WC predicts that InLiO (P4/mmm, no. 123) has an average Fermi velocity of 7.168 10⁵ m/s.
PBEsol gives full-Heusler MnFe2Si ([111] axis strained by +2%, remaining dimensions unchanged) a DOS near E_F (about ±0.2 eV) of 1.003 states/eV per atom, an average Fermi velocity of 1.323 10⁵ m/s, a spin polarisation near the Fermi level of 97.83 %, a maximum spin magnetic moment on a single atom of 2.440 μB, a strain-induced change in total energy of 6.305 meV per atom and a uniaxial stress (+ tensile, − compressive) of 9.302 GPa.
PET-OMAD-S (machine-learned potential) predicts that wurtzite AlN (P63mc) (+2.4% uniaxial strain along [11-20]) has an atomic volume of 10.6 Å³ per atom. As measured, unstrained AlN (P63mc) has a volume of 10.43 Å³/atom (diffraction).
PBE gives Cs2TiGe3O9 (P6_3/m, no. 176) (-0.75% equibiaxial strain in (0001)) an average electron effective mass of 0.90 mₑ.
HSE06@PBE predicts that 4H-ZnS (initial structure: P63mc, variant 2) has a calculated VBM–CBM gap of 3.37 eV. In the lab, it shows a band gap of 3.85 eV (4H).
PBE predicts that TlSrLaWO6 (F-43m, no. 216) (at the lattice parameters of KSrLaWO6) has a hole effective mass (harmonic mean over directions) of 0.975 mₑ.
r2SCAN+rVV10 gives SrPbRu2O6 (Pmma, no. 51) (67% unlike-species pairs, Pmma ordering) a calculated VBM–CBM gap of 0.00 eV.
PBEsol predicts that CoNi2CuAl4 (Pmmm, no. 47) ([001] axis strained uniaxially by -0.75%) has a DOS near E_F (about ±0.2 eV) of 0.455 states/eV per atom.